Simulation summary

InCdSbSe (space group R3m)
functional: revM11
calculated direct band gap: 4.364 eV

YCdAsSe (space group R3m)
functional: PBEsol0
calculated direct band gap: 2.917 eV

PtTiSi (space group F-43m), biaxial ε∥ = -0.5%, (001) plane
functional: WC
calculated direct band gap: 1.685 eV

LaYTl2S4 (space group P2/m)
functional: DSH
calculated direct band gap: 2.887 eV

γ-Si3N4 (space group Fd-3m)
functional: HSE06
calculated direct band gap: 4.811 eV
lab value: band gap = 4.8 eV (c (cubic))

Ga2Na2OSe3 (space group C2), uniaxially strained by -1% along [010]
functional: r2SCAN
calculated direct band gap: 2.531 eV

InRb2CsI6 (space group R3), lattice parameters set to CsRb2YI6 values
functional: evGW@r2SCAN
calculated direct band gap: 4.720 eV

SnNiLuLi (space group F-43m)
functional: PBEsol
calculated direct band gap: 0.933 eV

Hg2Mg3Se3Te2 (space group Cm)
functional: HISS+SOC
calculated direct band gap: 1.423 eV
hole effective mass (harmonic mean over directions): 0.312 m0

CaBa2S3 (space group P-3m1)
functional: HSE06
calculated direct band gap: 3.446 eV

ε-InSe (space group P-6m2)
functional: LDA
calculated direct band gap: 0.182 eV
lab value: band gap = 1.31 eV (4 K, near-band-edge photoluminescence peak)

4H-SiC, P = 7.5 GPa
functional: LDA (VWN)
calculated direct band gap: 3.320 eV
lab value: SiC (cubic, F-43m) at ambient pressure: smallest direct gap = 6.0 eV (300 K)

Al3ScZn2O8 (space group R-3m), lattice parameters set to Zn2ScGa3O8 values
functional: r2SCAN+D3(BJ)-ATM
calculated direct band gap: 3.955 eV

Sn3N4 (space group Pnma), lattice parameters set to Zr3N4 values
functional: Hartree-Fock+SOC
calculated direct band gap: 8.204 eV
lab value: unstrained Sn3N4 (Fd-3m): band gap = 1.6 eV (powder, soft X-ray absorption and emission spectroscopy)

SrTe (space group P63/mmc), +2.4% uniaxial strain along [11-20]
functional: revPBE0
calculated direct band gap: 3.658 eV
lab value: unstrained SrTe (Fm-3m): smallest direct gap = 3.6 eV (optical spectroscopy)

TaAlBa2O6 (space group Fm-3m), P = 2 GPa
functional: DSH
calculated direct band gap: 6.416 eV

Zn4CaS4Se (space group R3m)
functional: DD-RSH-CAM
calculated direct band gap: 3.196 eV

Mg4TeSe3 (space group Pm-3m), biaxial ε∥ = +2%, (111) plane
functional: PBEsol+D3(BJ)-ATM
calculated direct band gap: 1.009 eV

tetragonal ZrO2, biaxial ε∥ = -1%, (100) plane
functional: PBEsol
calculated direct band gap: 4.020 eV
lab value: ZrO2 (tetragonal, P42/nmc): smallest direct gap = 5.87 eV (film, nanostructure, 5 nm layers in Al2O3 nanolaminate, Al2O3 absorption subtracted, optical transmission and reflection)

RhKS2 (space group P-3m1)
functional: HSE06
calculated direct band gap: 2.379 eV

Ba2InO3Br (space group P4/nmm), +2% biaxial strain in the (001) plane, other dimensions held
functional: r2SCAN
calculated direct band gap: 2.771 eV

Pb2CsF5 (space group I4/mmm), uniaxially strained by +0.8% along [100]
functional: v2-sregTM
calculated direct band gap: 3.736 eV

CaCdZn2S4 (space group Amm2), +1.5% uniaxial strain along [100], other dimensions held
functional: HSE06
calculated direct band gap: 2.739 eV

AgCaP (space group P63/mmc)
functional: PBE0
calculated direct band gap: 1.493 eV

AgNaF6 (space group R-3), uniaxially strained by +1% along [1-100]
functional: v2-sregTM
calculated direct band gap: 1.817 eV

cubic GeTe (space group Fm-3m)
functional: HSE06
remark: doubtful
calculated direct band gap: 0.463 eV

Sc5C3N (space group P63mc), +1.5% shear, axes [0001] and [1-100]
functional: HSE06
calculated direct band gap: 0.662 eV
ΔE vs. the undeformed cell: 0.641 meV per atom
shear component of the stress tensor: 0.874 GPa

ZrSnPtS6 (space group P3m1)
functional: LDA (VWN)
calculated direct band gap: 1.155 eV

TlIrTiMg (space group F-43m)
functional: B3LYP
calculated direct band gap: 1.836 eV

GaYO2S (space group P4mm), lattice parameters set to YAlO2S values
functional: HSE06
calculated direct band gap: 3.768 eV

Y2SiMoO8 (space group I-4), +2.4% biaxial strain in the (001) plane
functional: HISS+SOC
calculated direct band gap: 4.458 eV

AlIn3S6 (space group Cm)
functional: r2SCAN
calculated direct band gap: 1.453 eV